Calculated properties

magnesium zinc oxide (Mg2Zn3O5) (Cm) was studied in MACE-MPA-0 (machine-learned potential), where its heat of formation equals -2.05 eV atom⁻¹.
Within SevenNet-l3i5 (machine-learned potential), Mg3Zn4S3Se4 (Imm2) (-4.5% biaxial strain in the (001) plane, other dimensions held) is found to have a strain energy Es of 39.64 meV/atom and an average of the two in-plane principal stresses (tension taken as positive) of -6.647 GPa.
WMoO6 (Imma) (at 4.5 GPa) was studied in r2SCAN, where its atomic volume equals 13.7 A^3/atom.
orthorhombic nickel monosilicide (Pnma) (at 6 GPa) was studied in RPBE, where its computed VBM–CBM gap equals 0.00 eV. When NiSi (Pnma) at ambient pressure is measured, the band gap is 0 eV (metallic, no gap).
GeSnS4 (I-4) was studied in MACE-MPA-0 (machine-learned potential), where its lowest Γ-point phonon frequency excluding acoustic modes (imaginary reported as negative) equals 77.08 cm^-1.
Al4AsSb3 (I-42m) (+1.2% biaxial strain in the (001) plane) was studied in PET-OMAD-S (machine-learned potential), where its strain energy Es equals 2.034 meV/atom and its average of the two in-plane principal stresses (tension taken as positive) equals 0.964 GPa.
Within HSE06, B2NP (Cm) (+1.2% uniaxial strain along [001]) is found to have a computed VBM–CBM gap of 0.00 eV.
Within r2SCAN, K2GeBr6 (P4/mnc) (on the lattice of K2SnBr6) is found to have a CBM effective mass of 0.54 mₑ.
Within HSE06@PBE, magnesium tin oxide (MgSn5O6) (P4mm) is found to have a computed direct gap Eg,dir of 1.997 eV.
Within PBE, hexagonal diamond tin is found to have a ρ of 5.368 g/cm³, a mean nearest-neighbour (NN) spacing of 2.875 Å, a lattice parameter a of 4.691 Å, a c of 7.708 Å and a mean distance d_avg of the 4 nearest atoms from the Sn site of 2.879 Å. Measurements on Sn (β (white), I41/amd) find a density of 7.31 g/cm³ (293 K).
Within PET-OMat-S (machine-learned potential), zirconium vanadium iridium silicide (Zr2VIr3Si3) (Amm2) is found to have an atomic volume of 15.5 A^3/atom.
Within PBE, Si5GeN8 (Pm) (+1% biaxial strain in the (001) plane) is found to have a CBM effective mass of 0.46 mₑ.
Cd2SSe (P3m1) was studied in r2SCAN, where its heat of formation equals -0.77 eV atom⁻¹.
Ca4SnAs (I4mm) was studied in r2SCAN, where its heat of formation equals -0.83 eV atom⁻¹.
tungsten was studied in PBE, where its density of states N(E) averaged over approximately EF ± 0.2 eV equals 0.447 states/eV per atom, its average Fermi velocity equals 7.998 10⁵ m/s, its G_VRH equals 152.9 GPa, its VRH-averaged elastic modulus E equals 393.2 GPa, its elastic constant C11 equals 521.6 GPa and its elastic constant C12 equals 198.9 GPa. Experiment gives W (Im-3m) a shear modulus of 160 GPa (bcc, polycrystal), a Young's modulus of 400 GPa (wire), a C11 of 522.39 GPa (cubic, single crystal, 297 K) and a C12 of 199 GPa (single crystal, 298 K).
chromium sulfur bromide (Pmmn) (spins alternating (010) planes) was studied in r2SCAN, where its largest on-site spin moment equals 2.817 Bohr magnetons. In experiments on CrSBr (Pmmn), the ordered moment is 3.09 μB (for Cr, at 1.8 K, by neutron diffraction, on a powder).